## C15 LaRu2 [Fd-3m]
r2SCAN+rVV10 results
cohesive energy: 5.97 eV/atom

## CaTe2O5 [P2_1/c]
PBE results
a: 9.673 Å
lattice parameter b: 5.878 Å
c-axis length: 11.195 Å
β: 114.08 degrees

## α-Hf
vdW-DF2 results
C33: 184 GPa
C44: 49.0 GPa
C66: 51.4 GPa
lab value: C33 197 GPa (hcp, single crystal), C44 55.7 GPa (hexagonal, single crystal, 293 K), C66 52 GPa (single crystal, 298 K)

## scheelite-type BaMoO4
r2SCANh results
ion-clamped dielectric constant: 3.27

## BaMnF4 [Cmc2_1]
revPBE results
calculated band gap: 3.01 eV

## LiV3O8 [P2_1/m]
revPBE results
maximum phonon frequency at Γ with the non-analytical term correction: 1023 cm-1

## BaFeSi4O10 [P4/ncc]
vdW-DF3-opt2 results
calculated band gap: 1.20 eV

## Pb5(PO4)3Cl [P6_3/m]
r2SCAN+D4 results
a: 10.026 Å
c-axis length: 7.317 Å
lab value: a = 9.99, c = 7.33 Å (pyromorphite)

## Tl2CdSnSe4 [I-42m]
r2SCAN+D3 results
a: 8.062 Å
c-axis length: 6.889 Å
lab value: a = 8.049, c = 6.857 Å (polycrystal, powder X-ray diffraction)

## cadmoindite (CdIn2S4)
r²SCAN results
formation energy per atom: -0.81 eV/atom

## antifluorite Mg2Si
r2SCAN0 results
a: 6.324 Å
lab value: a = 6.338 Å (antifluorite, 298 K)

## NiSO4 [Cmcm]
rVV10 results
a: 5.218 Å
lattice parameter b: 7.908 Å
c-axis length: 6.358 Å
lab value: a = 5.155, b = 7.842, c = 6.338 Å (diffraction, on the paper's own axes)

## LuCo3B2 [P6/mmm]
vdW-DF-cx results
magnetization M: 0.00 Bohr magnetons per atom

## B1 PbSe
r2SCAN+D4 results
long-wavelength transverse optical (TO) phonon frequency: 38.0 cm-1
lab value: zone-centre TO phonon 44 cm⁻¹ (NaCl type, 77 K)

## åkermanite (Ca2MgSi2O7)
revTPSS results
formation energy per atom: -3.02 eV/atom
lab value: formation enthalpy -926.2 kcal/mol (akermanite, 298 K)

## A15 V3Sn [Pm-3n]
r2SCAN0 results
calculated minimum direct band gap: 0.94 eV